DFT results

According to DFT (r2SCAN), bcc indium metal has an average DOS within approximately ±0.2 eV of the Fermi level of 0.455 states/eV per atom and a Fermi velocity averaged over the Fermi surface of 15.49 10⁵ m/s.
According to SevenNet-0 (machine-learned potential), BaCa2PbO [P4/mmm] (+0.5% biaxial strain in the (100) plane) has a lowest zone-center optical phonon frequency (negative if imaginary) of 23.37 cm^-1.
According to GW (G₀W₀@PBE), In3P2As [P3m1] (-0.75% biaxial strain in the (0001) plane) has a calculated VBM–CBM gap of 0.9 eV.
According to PET-OMAD-S (machine-learned potential), silicon(IV) oxide [P6222] (under uniaxial strain of +2% in the [11-20] direction) has an atomic volume of 14 Å^3/atom. Experimentally, unstrained SiO2 (P6222) has a volume of 13.23 Å³/atom (diffraction).
According to r2SCAN+D3(BJ), 8H-carborundum [P63mc] (under uniaxial strain of -3% in the [0001] direction) has an atomic volume of 10 Å^3/atom. In the lab, unstrained SiC (8-layer polytype, P63mc) shows a volume of 10.34 Å³/atom (diffraction).
According to DFT (r2SCAN), Ti3CN2 [Immm] ((010) biaxial strain, ε = +2.4%) has an average DOS within approximately ±0.2 eV of the Fermi level of 0.361 states/eV per atom, a strain energy of 20.48 meV per atom and a mean in-plane normal stress in the tension-positive convention of 13.48 GPa.
According to DFT-PBE, aluminium antimonide [F-43m] (with the lattice vectors of GaSb) (remark: without LO-TO splitting) has a maximum zone-center phonon frequency (no LO-TO splitting) of 306 cm^-1. In experiments on unstrained AlSb (F-43m), the highest zone-centre phonon is 319 cm⁻¹ (infrared reststrahlen reflectivity).
At the HSE06@PBE level, NaSr2O6I [Fm-3m] shows a calculated direct band gap of 4.422 eV.
At the PET-OMat-S (machine-learned potential) level, AuNiPdSn [P3m1] shows an atomic volume of 19 Å^3/atom.
According to DFT (r2SCAN), Pt2Ge [P63/mmc] (with the lattice vectors of Ni2Ge) has a mean nearest-neighbor separation of 2.371 Å and a mean first-shell distance at the Pt site of 2.565 Å.
At the DFT-PBEsol level, elemental iron [Im-3m] shows a magnetization M of 2.1 μB per atom. Experiment gives it a saturation moment per atom of 2.2 μB (bcc).
According to MACE-MPA-0 (machine-learned potential), Nb3AlN4 [Pm-3m] (remark: without LO-TO splitting) has a maximum zone-center phonon frequency (no LO-TO splitting) of 498 cm^-1.